DFT results

Compound & Space group & Functional & Volume [Å³/atom] & experiment \\
\hline
Sr₄Te₃ & #221 & rev-vdW-DF2 & 41 & - \\
Mg₂NiTa₂O₈ & #12 & r²SCAN & 11 & - \\
FeCo6 & C2/m & r²SCAN & 11 & - \\
Bi(N3)3 & P-1 & r²SCAN & 14 & - \\
Pd₅Al₃ & #55 & r²SCAN & 14 & - \\
Pd₅AlSe₂ & #139 & r²SCAN & 18 & - \\
AlMo4S8 & F-43m & GGA-PBEsol & 17 & volume = 17.65 Å³/atom (diffraction) \\
Ca₃Al₄Si₆ & #164 & r²SCAN & 21 & - \\
NaCuSn₂ & #63 & r²SCAN & 23 & - \\
Ca₂UO₅ & #14 & r²SCAN & 15 & - \\
Ba₅Pa₃O₁₂ & #189 & r²SCAN & 18 & - \\
Li8Mg & R-3 & r²SCAN & 21 & - \\
AsTe & #225 & r²SCAN+rVV10 & 25 & - \\
Ca₅Au₃ & #140 & r²SCAN & 28 & volume = 27.83 Å³/atom (diffraction) \\
ordered Hf₀.₂Ti₀.₈Te₂ & #164 & r²SCAN+rVV10 & 28 & - \\
Ba₂Co₂AlF₁₁ & #145 & r²SCAN+U & 14 & - \\